Calculated properties

| formula | space group | case | functional | remark | result | experiment |
|---|---|---|---|---|---|---|
| tantalum tungsten arsenide (TaWAs4) | No. 65 | - | PET-OMAD-S (machine-learned potential) | - | lowest optical phonon at the zone centre (negative if imaginary) 48.28 cm⁻¹ | - |
| disilver selenide | No. 139 | - | SevenNet-l3i5 (machine-learned potential) | - | lowest optical phonon at the zone centre (negative if imaginary) 59.14 cm⁻¹ | - |
| sodium hafnium vanadium oxide (Na2HfVO4) | No. 123 | - | PET-OMat-S (machine-learned potential) | - | lowest optical phonon at the zone centre (negative if imaginary) -179.4 cm⁻¹ | - |
| CuPt-ordered InGaAs2 | - | - | MACE-MPA-0 (machine-learned potential) | - | lowest optical phonon at the zone centre (negative if imaginary) 48.71 cm⁻¹ | - |
| Ni2NBr | P-4m2 | - | PET-MAD-S 1.6 (machine-learned potential) | doubtful: it relaxed to a cell whose proportions differ from the given one's by over 8% | lowest optical phonon at the zone centre (negative if imaginary) 118.5 cm⁻¹ | - |
| MoSeTe | No. 187 | -3% biaxial strain in the (0001) plane | DFT-LDA | - | lowest optical phonon at the zone centre (negative if imaginary) 29.47 cm⁻¹ | - |
| stannic sulfide | No. 122 | - | DFT (PBEsol) | - | lowest optical phonon at the zone centre (negative if imaginary) 63.69 cm⁻¹; mean electronic relative permittivity 5.896; long-wavelength refractive index (mean over directions) 2.428 | SnS2 (P-3m1): electronic permittivity 5.7 (along c), refractive index 2.85 (in the basal plane) |
| barium aluminum germanide (BaAlGe) | No. 187 | - | PET-OMAD-S (machine-learned potential) | - | lowest optical phonon at the zone centre (negative if imaginary) 40.17 cm⁻¹ | - |
| indium scandium nitride (InScN2) | No. 156 | - | DFT-LDA | - | lowest optical phonon at the zone centre (negative if imaginary) 122.7 cm⁻¹ | - |
| diamond (carbon) | - | +2% biaxial strain in the (001) plane, other dimensions held | r2SCAN meta-GGA | - | lowest optical phonon at the zone centre (negative if imaginary) 1267 cm⁻¹ | - |
| C11b tungsten silicide | - | -1.5% biaxial strain in the (100) plane | DFT (PBEsol) | - | lowest optical phonon at the zone centre (negative if imaginary) 271.6 cm⁻¹ | - |
| Fe3CoPt3Ni5 | Pmm2 | - | EAM (force field) | - | lowest optical phonon at the zone centre (negative if imaginary) 71.40 cm⁻¹ | - |
| Sb2S3 | Pnma | +0.75% uniaxial strain along [010] | PBE+D3(BJ) | - | lowest optical phonon at the zone centre (negative if imaginary) 24.81 cm⁻¹ | - |
| zirconium manganese silicide (Zr5Mn5Si6) | No. 157 | - | MACE-MPA-0 (machine-learned potential) | - | lowest optical phonon at the zone centre (negative if imaginary) 54.68 cm⁻¹ | - |
| silver sulfobromide | No. 146 | - | r2SCAN meta-GGA | - | lowest optical phonon at the zone centre (negative if imaginary) 42.14 cm⁻¹ | - |
| γ-molybdenum monocarbide | - | at 3 GPa | RPBE | - | lowest optical phonon at the zone centre (negative if imaginary) 525.9 cm⁻¹ | - |